MoVTe4 (P-6m2) (uniaxial [1-100] strain of -4.5%) was studied in DFT-LDA, where its largest on-site spin moment equals 1.162 μB.

Within HSE06 hybrid DFT, SrCrF6 (P312) (in the SrMoF6 lattice) is found to have a largest on-site spin moment of 1.746 μB.

CaVZnF6 (P312) (under biaxial strain of +3.6% in the (0001) plane, other dimensions fixed) was studied in r2SCAN meta-GGA, where its largest on-site spin moment equals 2.459 μB, its strain energy per atom equals 20.23 meV per atom and its average in-plane normal stress (+ tensile, − compressive) equals 6.338 GPa.

Y3MoO6 (R-3) was studied in WC, where its largest on-site spin moment equals 2.346 μB.

V3S2Se3Te (Cm) was studied in HISS, where its largest on-site spin moment equals 1.497 μB.

CoFBr (P21/m) was studied in rVV10, where its largest on-site spin moment equals 2.491 μB.

MoCdInF6 (P312) was studied in LAK, where its largest on-site spin moment equals 2.612 μB.

Within TM, Cs2PuBr3Cl3 (P1) is found to have a largest on-site spin moment of 4.331 μB.

OsAlCl6 (R-3m) (in the OsTlCl6 lattice) was studied in HSE12, where its largest on-site spin moment equals 2.244 μB.

BaFeSO (P2_1/m) was studied in HSEsol, where its largest on-site spin moment equals 3.481 μB.

Cu2MnSiSe4 (I-42m) was studied in SCAN, where its largest on-site spin moment equals 4.397 μB.

Within HSE06 hybrid DFT, Ba2RuZnO6 (Fm-3m) (remark: not the ground state; doubtful: the cells may be in different spin or electronic states, so their differences needn't come from the stated change) is found to have a largest on-site spin moment of 1.277 μB.

Within HSE06 hybrid DFT, Ba2LaRuO6 (R-3) (+2% uniaxial strain along [0001]) (remark: not the ground state) is found to have a largest on-site spin moment of 1.889 μB, a strain energy per atom of 1.845 meV per atom and a uniaxial stress (tension positive) of 1.767 GPa. Measurements on unstrained Ba2LaRuO6 (P-1) find an ordered moment of 1.96 μB (powder, for Ru, neutron diffraction).

Cu2MnZrTe4 (Fmm2) was studied in PBEsol+U, where its largest on-site spin moment equals 4.460 μB.

RbIrF6 (R-3m) was studied in LAK, where its largest on-site spin moment equals 1.404 μB.

Within mBJ, VInPF6 (P3) is found to have a largest on-site spin moment of 2.767 μB.